CdGaSbSe (R3m); r2SCAN; formation energy -0.48 eV per atom
RuAl2 (I4/mmm), (101) surface, 5.9 Å film; HSE06; calculated band gap 0.00 eV; vs measured: bulk RuAl2 (Fddd): band gap 0.3 eV (polycrystal, 95% dense, Arrhenius fit of resistivity above 500 K)
MgVCo$_2$ (P4/mmm); PBEsol+DMFT; largest lasting moment of a d shell in the paramagnet 0.394 μB; largest instantaneous moment of a d shell 1.863 μB
Y2RhSi2 (C2/m); r2SCAN; density of states within about 0.4 eV of the Fermi level 0.586 states/eV per atom